Within DFT (r2SCAN), a (01$\bar{1}$2)-oriented ScAlCO surface [R$\bar{3}$m, No. 166] (Al termination above O, from the bulk band edges) is found to have an electron affinity (EA) of 2.70 eV. Within DFT (r2SCAN), a (100)-oriented Ca$_{2}$Ti$_{3}$O$_{8}$ surface [C2/m, No. 12] (Ca termination above 4 O, from the bulk band edges) is found to have an electron affinity (EA) of 0.57 eV. Within hybrid DFT (HSE06), the (001) surface of BaSe3 [P-421m] (ending in 2 Se over Se, from the bulk band edges) is found to have an electron affinity (EA) of 4.55 eV. a (110)-oriented tetragonal TiSnO$_{3}$ surface (half a layer of O termination above TiSnO, from the bulk band edges) was studied in hybrid DFT (HSE06), where its electron affinity (EA) equals 3.74 eV. a (001)-oriented BaIn$_{2}$P$_{2}$ surface [P2$_{1}$/m, No. 11] (Ba termination above In, from the bulk band edges) was studied in r²SCAN+rVV10, where its electron affinity (EA) equals 2.84 eV. a (110)-oriented Mg$_{3}$P$_{2}$ surface [Ia$\bar{3}$, No. 206] (Mg$_{2}$P termination above Mg$_{2}$P$_{2}$, from the bulk band edges) was studied in DFT (r2SCAN), where its electron affinity (EA) equals 3.15 eV. a (01$\bar{1}$5)-oriented delafossite SmCuO$_{2}$ surface (half a layer of SmO$_{2}$ termination above Cu, from the bulk band edges) was studied in hybrid DFT (HSE06) (remark: 4f levels left out), where its electron affinity (EA) equals 2.14 eV. Within hybrid DFT (HSE06), a (101)-oriented BaAgTeF surface [P4/nmm, No. 129] (Ba termination above AgF, from the bulk band edges) is found to have an electron affinity (EA) of 0.79 eV. Within hybrid DFT (HSE06), the (010) surface of SrS3 [Aea2] (ending in S over SrS, from the bulk band edges) is found to have an electron affinity (EA) of 3.31 eV. Within hybrid DFT (HSE06), a (100)-oriented MnP$_{2}$O$_{6}$ surface [C2/c, No. 15] (O termination above O and O, from the bulk band edges) is found to have an electron affinity (EA) of 2.75 eV. The (010) surface of Rb2CrO4 [Pnma] (ending in O over Rb2CrO2, from the bulk band edges) was studied in hybrid DFT (HSE06), where its electron affinity (EA) equals 2.79 eV. a (001)-oriented orthorhombic-I ZrO$_{2}$ surface (O termination above Zr, from the bulk band edges) was studied in hybrid DFT (HSE06), where its electron affinity (EA) equals 3.25 eV. In experiments on ZrO2 (phase not stated), the electron affinity is 2.4 eV. a (001)-oriented CrO$_{2}$F$_{2}$ surface [P2$_{1}$/c, No. 14] (F termination above O, from the bulk band edges) was studied in r²SCAN+rVV10, where its electron affinity (EA) equals 6.33 eV. a (111)-oriented Cu$_{2}$MgSiSeS$_{3}$ surface [Cm, No. 8] (S termination above Si, S and Cu, from the bulk band edges) was studied in hybrid DFT (HSE06), where its electron affinity (EA) equals 3.34 eV. Within DFT (r2SCAN), a (010)-oriented NaNd$_{2}$OsO$_{6}$ surface [P2$_{1}$/c, No. 14] (O termination above O, from the bulk band edges) (remark: 4f levels left out) is found to have an electron affinity (EA) of 3.59 eV. Within hybrid DFT (HSE06), a (001)-oriented Ba$_{5}$Cd$_{2}$Sb$_{4}$O$_{2}$ surface [C2/m, No. 12] (Ba termination above O, from the bulk band edges) is found to have an electron affinity (EA) of 1.79 eV. Within hybrid DFT (HSE06), the (10-11) surface of SrZrN2 [R-3m] (ending in half a plane of Sr over N, from the bulk band edges) is found to have an electron affinity (EA) of 1.43 eV. a (201)-oriented alpha-GeSe surface (Se termination above Se and 2 Ge, from the bulk band edges) was studied in r²SCAN+rVV10, where its electron affinity (EA) equals 4.26 eV. Experiment gives GeSe (Pnma) an electron affinity of 4.27 eV (ionisation energy less the band gap). Within DFT (r2SCAN), a (100)-oriented SrTiO$_{3}$ surface [P4mm, No. 99] (SrO termination above TiO$_{2}$, from the bulk band edges) is found to have an electron affinity (EA) of 1.40 eV. In the lab, SrTiO3 (Pm-3m) shows an electron affinity of 3.9 eV. a (103)-oriented Ba$_{3}$Fe$_{2}$O$_{6}$ surface [I4/mmm, No. 139] (Ba termination above O, from the bulk band edges) was studied in hybrid DFT (HSE06), where its electron affinity (EA) equals 0.90 eV. Within DFT (r2SCAN), a (101)-oriented CuGaSeS surface [I2$_{1}$2$_{1}$2$_{1}$, No. 24] (Cu termination above S, from the bulk band edges) is found to have an electron affinity (EA) of 4.24 eV. Within hybrid DFT (HSE06), a (101)-oriented HgCdSe$_{2}$ surface [I$\bar{4}$2d, No. 122] (half a layer of Hg termination above Se and Hg, from the bulk band edges) is found to have an electron affinity (EA) of 5.60 eV. The (001) face of Na$_{2}$NbO$_{2}$(AsO$_{4}$) [C2/c, No. 15] (half a layer of O termination above O, NaOAs, Nb, 2 O, O, 2 Na, O, 2 O, Nb, NaOAs, O, 2 O and O, from the bulk band edges) was studied in hybrid DFT (HSE06), where its electron affinity (EA) equals 3.73 eV. The (001) surface of YCuOTe [P4/nmm] (ending in half a plane of Cu over Te, from the bulk band edges) was studied in DFT (r2SCAN), where its electron affinity (EA) equals 3.14 eV.